First-principles data

Stillinger-Weber (force field) predicts that ordered CdS$_{0.5}$Se$_{0.5}$ in P3m1, no. 156 has a V/N of 26.2 A^3/atom. DFT-PBEsol predicts that C3 Ge1 in P$\bar{4}$m2, no. 115 (remark: doubtful: the cell and its end members may not have kept one structure) has an alloy formation energy referenced to the Fd$\bar{3}$m phases of carbon and germanium of 835.8 meV atom⁻¹. DFT-PBEsol gives Cu4 P10 Sn1 in R3m, no. 160 a calculated gap between the highest occupied and lowest unoccupied levels of 0.118 eV and a calculated largest spacing between adjacent energy levels near the Fermi level of 0.319 eV. DFT-PBEsol gives the Cl$_\text{S}$ defect (next to 1 Be and 3 Zn) in Be1 Mg2 S5 Zn2 in R3m, no. 160 (1 in 20) an energy of substitution of 1.94 eV. PET-OMat-S (machine-learned potential) gives the (11$\bar{2}$0) face of Al1 Co2 in P$\bar{3}$m1, no. 164 (5.9 Å film) a surface energy σ of 2.08 J/m2. DFT-PBEsol predicts that TiSiC2 in P3m1 has a lattice parameter a of 3.175 Å and a unit-cell edge length c of 15.89 Å. DFT-PBEsol gives a slab model of the (11$\bar{2}$0) surface of niobium nitride (about 7 Å thick, with Ta for the outermost Nb) a calculated E$_{gap}$ of 0.00 eV. DFT-PBEsol predicts that NaCl-type lanthanum monosulfide has a lattice parameter a of 5.803 Å, a density ρ of 5.812 g/cm³, a nearest-neighbor distance averaged over all atoms of 2.901 Å and a minimum nearest-neighbour distance of 2.901 Å. As measured, it has a = 5.854 Å and a density of 5.75 g/cm³ (cubic). MACE-MPA-0 (machine-learned potential) predicts that the (010) face of O8 Ti1 V1 W2 in Cmmm, no. 65 (3.4 Å film) has a surface energy σ of 0.86 J/m2. rev-vdW-DF2 predicts that the N$_\text{S}$ defect in Pd1 Pt1 S1 Se3 in P2$_{1}$, no. 4 (1 in 4) has a lattice parameter a of 5.710 Å, a b-axis length of 7.472 Å, a unit-cell edge length c of 5.767 Å, a ⟨d$_{NN}$⟩ (dopant site, 3-fold coordination) of 2.052 Å and a change in cell volume per atom of -5.460 %. DFT-PBEsol gives the (0001) face of omega-titanium (6.5 Å film) a nearest-neighbor distance averaged over all atoms of 2.631 Å, a film thickness t from the outermost nuclear positions of 5.325 Å and a minimum nearest-neighbour distance of 2.607 Å. DFT-r2SCAN predicts that a nanosheet of O5 Ta1 V1 in P2$_{1}$/m, no. 11 (1 layer) has an IP of 9.01 eV. PBE+D3 gives Al3 As4 Ga2 Sb1 in R3m, no. 160 (remark: doubtful: it includes the strain energy of another functional's geometry) an enthalpy of formation of -0.35 eV atom⁻¹. DFT-PBE gives the (11$\bar{2}$0) face of Ga1 In1 P1 Sb1 in R3m, no. 160 (6.4 Å film) a calculated minimum vertical band gap of 0.341 eV. DFT-PBEsol gives Ga2 Li2 O3 S1 in Pc, no. 7 (remark: doubtful) an orientationally averaged effective hole mass (harmonic average) of 3.089 mₑ. PET-OMat-S (machine-learned potential) predicts that a neutral In-on-Sc antisite in YSc2InN4 in R-3m (32-atom cell, from the pure elements) has a formation enthalpy of 4.50 eV. HSE06@PBE gives K1 Na1 Te1 in Pnma, no. 62 a calculated minimum vertical band gap of 2.679 eV. PW91 gives Al1 As1 In1 P1 in Pmn2$_{1}$, no. 31 a calculated E$_{gap}$ of 1.23 eV. DFT-PBEsol gives the (010) face of ferroelectric sodium nitrite (13.7 Å film) (remark: doubtful: it includes the strain energy of another functional's geometry) a surface energy σ of 0.33 J/m2. DFT-PBE gives the (010) face of Ni1 Pt1 Si2 Ti2 in Pmc2$_{1}$, no. 26 (14.5 Å film) a surface energy σ of 2.40 J/m2. DFT-PBEsol gives the (11$\bar{2}$0) face of Al4 Cu1 Ru1 in R$\bar{3}$m, no. 166 (6.2 Å film) a DOS near E$_{F}$ (about ±0.2 eV) of 0.652 states/eV per atom. DFT-PBE gives a slab model of the (110) surface of boron antimonide (about 8 Å thick, with P for the outermost Sb) an IP of 4.90 eV. DFT-PBE gives the (100) face of ordered NiGe$_{0.5}$Si$_{0.5}$ in Pmn2$_{1}$, no. 31 (6.7 Å film) a workfunction of 4.41 eV. PET-OMat-S (machine-learned potential) predicts that the Sb$_\text{Zn}$ defect in defect chalcopyrite zinc thiogallate (1 in 5) has an energy of substitution of 2.76 eV. HSE06@PBE predicts that the (001) face of rutile tin dioxide (9.7 Å film) has a CBM depth below vacuum of 5.86 eV. Experimentally, SnO2 (P42/mnm) has an electron affinity of 4.3 eV. PW91 predicts that F6 Ga1 Sc1 in R$\bar{3}$, no. 148 (remark: doubtful) has an orientationally averaged effective hole mass (harmonic average) of 4.445 mₑ. SevenNet-l3i5 (machine-learned potential) gives Hf1 S4 V1 in P2/m, no. 10 (remark: doubtful: it includes the strain energy of another functional's geometry) an enthalpy of formation of -1.13 eV atom⁻¹. DFT (LDA) gives the (11$\bar{2}$0) face of ordered GaP$_{0.5}$As$_{0.5}$ in R3m, no. 160 (9.7 Å film) an IP of 5.26 eV. DFT-r2SCAN predicts that the Hf$_\text{Ti}$ (q = 0) defect in C1 Hf2 N2 Ti1 in Imm2, no. 44 (30-atom cell, from the pure elements) (remark: doubtful: it includes the strain energy of another functional's geometry) has a formation enthalpy of -0.20 eV. DFT-PBEsol gives the Ga$_\text{Si}$ defect (next to 2 Ge, 3 Mo, 3 Si and 2 W) in Ge2 Mo1 Si4 W2 in Cm, no. 8 (1 in 12) a lattice parameter a of 8.604 Å, a b-axis length of 3.235 Å, a unit-cell edge length c of 9.716 Å, a ⟨d$_{NN}$⟩ (dopant site, 10-fold coordination) of 2.657 Å and a change in cell volume per atom of 0.583 %. DFT-r2SCAN gives the Sn$_\text{Zn}$ (q = 0) defect in Cd1 O6 Sn2 Zn1 in R3, no. 146 (40-atom cell) a calculated largest spacing between adjacent energy levels near the Fermi level of 1.512 eV and a calculated gap between the highest occupied and lowest unoccupied levels of 0.752 eV. DFT-PBEsol gives the (10$\bar{1}$0) face of C2 Mn1 Nb1 in P6$_{3}$/mmc, no. 194 (7.3 Å film) (remark: doubtful) a workfunction of 4.64 eV.